Simulation summary

- InLaTe2 [R3m, No. 160]: RS-DDH theoretical direct band gap 1.962 eV
- K2CdGeS4 [C2, No. 5], on the lattice of K2CdSnS4: DD-RSH-CAM theoretical direct band gap 4.165 eV
- Zn2Cd4SeTe5 [P3m1, No. 156], +3% biaxial strain in the (0001) plane: GLLB-SC theoretical direct band gap 1.087 eV
- LuBr2Cl [P1, No. 1], on the lattice of InBr2Cl: DD-r2SCANH theoretical direct band gap 6.660 eV
- Sr4S3Se [Pm-3m, No. 221]: mBJ theoretical direct band gap 3.499 eV
- ZnWN2 [P63/mmc, No. 194]: DFT (r2SCAN) theoretical direct band gap 1.786 eV
- In3Al2P5 [Imm2, No. 44]: MVS theoretical direct band gap 2.220 eV; vs lab value: In3Al2P5 (alloy, P63mc): band gap 2.23 eV (nanostructure, 300 K, photoluminescence)
- Mg5ZnO6 [P-4m2, No. 115]: hybrid DFT (HSE06) theoretical direct band gap 3.970 eV